First-principles data

Q: What does PBEsol give for Cu2B2S3Se (space group P1) (C2 order with 50% unlike pairs)?
A: The calculated bandgap is 1.5 eV.

Task: estimate the PBEsol result for CsKIn2F6 (space group R3).
Answer: calculated bandgap 2.9 eV

Task: estimate the HSE06 result for InGeP (space group P63mc) (-1.5% biaxial strain in the (11-20) plane).
Answer: calculated bandgap 0.0 eV

Q: What does GW (G₀W₀@r2SCAN) give for Mo1 Nb2 O8 (space group Cmm2) (-2.4% [010] uniaxial strain)?
A: The calculated bandgap is 2.8 eV.

Task: estimate the MN12-SX result for Ba2 K1 Rb1 Sb2 (space group P-6m2) (lattice parameters set to CsKBa2Sb2 values).
Answer: calculated bandgap 0.8 eV

Q: What does TASK give for C2H6Br2SSe (space group P21/c) (at 1 GPa)?
A: The calculated bandgap is 2.9 eV.

Task: estimate the r²SCAN result for Sr2ScAuO6 (space group Fm-3m) (at 9 GPa).
Answer: calculated bandgap 2.1 eV

Task: estimate the DSH result for Ag1 Hg1 I1 S1 (space group Pmma) (ε_biax = +1.6% in the (001) plane).
Answer: calculated bandgap 2.8 eV

Task: estimate the r2SCAN+D3(BJ) result for Bi1 Sb5 Te9 (space group P3m1) (lattice parameters set to InSb5Te9 values).
Answer: calculated bandgap 0.3 eV

Q: What does WC give for F6 Na1 Rb1 Rh1 (space group P312)?
A: The calculated bandgap is 0.0 eV.

Q: What does r²SCAN give for Al5 Ru1 Ti1 (space group P4/mmm) (ε_biax = -2% in the (001) plane)?
A: The calculated bandgap is 0.0 eV.

Q: What does LDA give for Pt2Si (space group P-62m) (+2.25% shear strain between [1-100] and [0001])?
A: The calculated bandgap is 0.0 eV.

Task: estimate the HSE06 result for Ga1 Sb1 Se1 Te2 (space group C2).
Answer: calculated bandgap 0.0 eV

Q: What does r²SCAN give for CmPt2 (space group Fd-3m) (+1% strain along [111], no Poisson relaxation)?
A: The calculated bandgap is 0.0 eV.

Q: What does LDA give for Mg1 Zn2 (space group C2/c)?
A: The calculated bandgap is 0.0 eV.
In the lab, Mg1 Zn2 (P63/mmc) shows a band gap of 0 eV (metallic, no gap).

Q: What does LDA give for C4 N1 Ta5 (space group R-3m)?
A: The calculated bandgap is 0.0 eV.

Task: estimate the B1WC result for Ba2 Bi1 Nb1 O6 (space group R3).
Answer: calculated bandgap 4.0 eV
In experiments on Ba2 Bi1 Nb1 O6 (double perovskite, R-3), the band gap is 2.8 eV (film, 300 K, UV-vis-NIR absorption).

Task: estimate the GLLB-SC result for Ag1 Cu2 Li1 Se4 Zr1 (space group P-42m) (+1.5% [001]/[100] shear strain).
Answer: calculated bandgap 2.6 eV

Task: estimate the PBEsol result for Al1 Cu3 (space group P63/mmc).
Answer: calculated bandgap 0.0 eV

Q: What does AM05 give for α-V2O5 (+1.5% [001]/[010] shear strain)?
A: The calculated bandgap is 1.7 eV.
In the lab, unstrained V2O5 (orthorhombic alpha-V2O5, Pmmn) shows an optical gap of 2.47 eV (powder, UV-Vis absorption).

Task: estimate the HSE12 result for C4 N4 Nb1 Ta6 W1 (space group Fmm2) (+2% strain along [010], no Poisson relaxation).
Answer: calculated bandgap 0.0 eV

Q: What does LDA give for N1 O2 (space group P-1) (pressurized to 4.5 GPa)?
A: The calculated bandgap is 2.0 eV.

Q: What does SCAN+rVV10 give for Cl4 Ga1 Hg1 (space group P-1) (-1.2% [100] uniaxial strain)?
A: The calculated bandgap is 3.1 eV.

Task: estimate the HSE06 result for La2Pd2Cu (space group C2/m).
Answer: calculated bandgap 0.0 eV